DFT results

| formula | space group | case | observed | theory | mean atomic volume [Å³ per atom] |
|---|---|---|---|---|---|
| BiSb3Te6 | Pm, #6 | - | - | rVV10 | 34.7 |
| I4MgV | R-3m, #166 | +2.4% [11-20] uniaxial strain | - | HSE06+D3(BJ) | 31.7 |
| Al2GaZn2 | P-3m1, #164 | - | - | PBEsol | 17.3 |
| In2MgSe4 | I-42m, #121 | (110) biaxial strain, ε = +0.8% | - | r²SCAN | 29.1 |
| ordered Mg0.4Cd0.2Zn0.4O | R-3m, #166 | +1.5% [1-100] uniaxial strain | - | BEEF-vdW | 10.8 |
| Mg2CdZnO4 | Cm | - | - | MACE-MPA-0+D3(BJ) (machine-learned potential) | 13.0 |
| white P | P-1, #2 | 1 GPa | P (P-1) at ambient pressure: volume 26.47 Å³/atom (158 K, diffraction) | PET-MAD-S 1.6+D3(BJ) (machine-learned potential) | 23.7 |
| Au2In4Pd | R-3m, #166 | - | - | PET-OMat-S (machine-learned potential) | 23.3 |